PET-OMAD-S (machine-learned potential) run on GaBAsSb (space group #9) finished: Hill-averaged shear modulus G_H = 51.19 GPa, Young's modulus (Voigt–Reuss–Hill average) = 127.0 GPa, Poisson's ratio ν_H in the Hill approximation = 0.240, calculated Vickers hardness (empirical relation) = 7.730 GPa, speed of sound (longitudinal, polycrystalline) = 5.083 km s⁻¹, aggregate shear-wave velocity V_S = 2.972 km s⁻¹
HSE06 hybrid DFT run on MgTa₂O₆ (space group #44) finished: computed lowest direct bandgap = 4.622 eV [experimental value: MgTa2O6 (P42/mnm): band gap = 4.28 eV (absorption edge in optical transmission)]
DFT (PBEsol) run on HfThBr8 (space group I-4m2), on the lattice of HfThCl8 (remark: without LO-TO splitting) finished: highest-frequency Γ mode without LO–TO splitting = 278 cm^-1
DFT (PBEsol) run on RbSr₂Ca₃ (space group #123), lattice fixed to that of BaSr₂Ca₃ finished: mean nearest-neighbour distance = 3.894 Å, avg. NN distance at the Rb site (14 neighbors) = 4.325 Å
DFT (PBEsol) run on ordered AlAs₀.₅Sb₀.₅ (space group #115), -1.2% biaxial strain parallel to (001) finished: atomic volume = 26 Å3/atom
DFT (PBEsol) run on RbF₂ (space group #139), +3% strain along [100], no Poisson relaxation finished: density of states N(E) averaged over approximately E_F ± 0.2 eV = 1.261 states/eV per atom, ⟨v_F⟩ = 1.487 10⁵ m/s, E_strain = 1.797 meV/atom, uniaxial stress (tension positive) = 1.018 GPa
GAM run on ZrNi₂Si₂ (space group #139) finished: density of states N(E) averaged over approximately E_F ± 0.2 eV = 0.608 states/eV per atom
PET-OMAD-S+D3(BJ) (machine-learned potential) run on Cs₂SnCl₂I₂ (space group #139), +1.6% biaxial strain parallel to (100) finished: E_strain = 2.501 meV/atom, mean biaxial stress (tension positive) = 0.617 GPa
HSE06 hybrid DFT run on HgSnAs₂ (space group #122) (remark: doubtful: it includes the strain energy of another functional's geometry) finished: enthalpy of formation = -0.1 eV/atom
PET-OMAD-S (machine-learned potential) run on Li₂PtO₃ (space group #12), +0.75% strain applied along the [100] axis finished: E_strain = 0.222 meV/atom, uniaxial stress (tension positive) = 1.030 GPa
r2SCAN+SOC run on ZrRhPdAu (space group Pmmm), -1.6% uniaxial strain along [010] finished: atomic volume = 16 Å3/atom
HSEsol run on Pd₃FeZn₂ (space group #123) finished: maximum site-projected spin moment = 3.506 Bohr magnetons